Simulation summary

rhombohedral ordered Ta0.5Nb0.5C (R-3m)
functional: PBEsol
density of states N(E) averaged over approximately E_F ± 0.2 eV: 0.334 states/eV per atom
mean magnitude of the group velocity on the Fermi surface: 7.442 10⁵ m/s

Ni2GeSi (P21/m)
functional: LDA
density of states N(E) averaged over approximately E_F ± 0.2 eV: 0.286 states/eV per atom

orthorhombic TiSi (010) surface (Cmmm), 8.4 Å thick
functional: PBEsol
density of states N(E) averaged over approximately E_F ± 0.2 eV: 0.903 states/eV per atom

cubic EuB6 (110) surface (Pm-3m), 5.8 Å thick
functional: PBEsol
remark: doubtful
density of states N(E) averaged over approximately E_F ± 0.2 eV: 0.561 states/eV per atom
electron spin polarization in an energy window around E_F: 63.98 %

hexagonal Ni2AsI (P-6m2)
functional: PBEsol
density of states N(E) averaged over approximately E_F ± 0.2 eV: 0.678 states/eV per atom
mean magnitude of the group velocity on the Fermi surface: 3.695 10⁵ m/s

α-NiS (10-10) surface (P63/mmc), 8.8 Å thick
functional: vdW-DF-C09
density of states N(E) averaged over approximately E_F ± 0.2 eV: 0.741 states/eV per atom

Cu3Sb, (100) film, thickness: approx. 9 Å
functional: r2SCAN
density of states N(E) averaged over approximately E_F ± 0.2 eV: 0.210 states/eV per atom

Nb2GeSe (Imm2), (100) surface, 6.9 Å film
functional: PBE
density of states N(E) averaged over approximately E_F ± 0.2 eV: 0.879 states/eV per atom

rhombohedral MnBiInTe4 (R3m), sheet, 2 monolayers
functional: PBE+D3(BJ)
density of states N(E) averaged over approximately E_F ± 0.2 eV: 0.338 states/eV per atom
electron spin polarization in an energy window around E_F: 19.11 %
largest atomic spin magnetic moment: 4.094 μB

hexagonal NbSeTe (P63mc)
functional: PBE
density of states N(E) averaged over approximately E_F ± 0.2 eV: 0.994 states/eV per atom

orthorhombic TaVN2 (100) surface (Imm2), 4.3 Å thick
functional: PBE
density of states N(E) averaged over approximately E_F ± 0.2 eV: 1.089 states/eV per atom

LaNi2P2 (I4/mmm)
functional: LDA
density of states N(E) averaged over approximately E_F ± 0.2 eV: 0.351 states/eV per atom

face-centered cubic Co
functional: PW91
density of states N(E) averaged over approximately E_F ± 0.2 eV: 1.181 states/eV per atom
mean magnitude of the group velocity on the Fermi surface: 3.707 10⁵ m/s
electron spin polarization in an energy window around E_F: -73.69 %
largest atomic spin magnetic moment: 1.690 μB
measured: Co (cubic close-packed (fcc), nanocrystalline, Fm-3m): ordered moment = 1.8 μB (film, 21.6 nm, for Co, 300 K, SQUID magnetometry)

orthorhombic TiB (001) surface (Pnma), 6.7 Å thick
functional: PBE
density of states N(E) averaged over approximately E_F ± 0.2 eV: 0.768 states/eV per atom

MgIn2, (010) film, ~9 Å thick ({001} of the parent tetragonal lattice)
functional: PBEsol+D3
density of states N(E) averaged over approximately E_F ± 0.2 eV: 0.518 states/eV per atom

tetragonal MgCuAs (001) surface (P4/nmm), 19.0 Å thick
functional: LDA
density of states N(E) averaged over approximately E_F ± 0.2 eV: 0.093 states/eV per atom